First-principles data

the RPA on formation and cohesion (on PBEsol's orbitals) gives ScYSi2 [Amm2] a random-phase-approximation (RPA) formation energy of -0.82 eV atom⁻¹ and a cohesive energy E_coh from ACFDT-RPA of 4.91 eV atom⁻¹. the RPA on formation and cohesion (on PBEsol's orbitals) gives CsCl-type CdSc a random-phase-approximation (RPA) formation energy of -0.33 eV atom⁻¹ and a cohesive energy E_coh from ACFDT-RPA of 2.61 eV atom⁻¹. the RPA on formation and cohesion (on PBEsol's orbitals) predicts that Bi2La [C2/m] has a random-phase-approximation (RPA) formation energy of -0.82 eV atom⁻¹. the RPA on formation and cohesion (on PBEsol's orbitals) gives LaB2N3 [Cm] a random-phase-approximation (RPA) formation energy of -1.27 eV atom⁻¹. the RPA on formation and cohesion (on PBEsol's orbitals) predicts that Ag3Sb [Pmmn] has a random-phase-approximation (RPA) formation energy of 0.03 eV atom⁻¹ and a cohesive energy E_coh from ACFDT-RPA of 2.67 eV atom⁻¹. Experiment gives it a formation enthalpy of 1.13 kJ/mol, or 0.002928 eV/atom (powder, EMF of galvanic cells). the RPA on formation and cohesion (on PBEsol's orbitals) predicts that SnPtSc [P-62m] (remark: from white Sn) has a random-phase-approximation (RPA) formation energy of -1.09 eV atom⁻¹. the RPA on formation and cohesion (on PBEsol's orbitals) gives Hg2Ca [I4/mmm] a random-phase-approximation (RPA) formation energy of -0.48 eV atom⁻¹ and a cohesive energy E_coh from ACFDT-RPA of 1.21 eV atom⁻¹. Measurements on Hg2Ca (phase not stated) find a formation enthalpy of -169 kJ/mol (298 K, Knudsen effusion mass spectrometry). the RPA on formation and cohesion (on PBEsol's orbitals) gives AlTiRh2 [I4/mmm] (remark: from hcp Ti) a random-phase-approximation (RPA) formation energy of -1.01 eV atom⁻¹.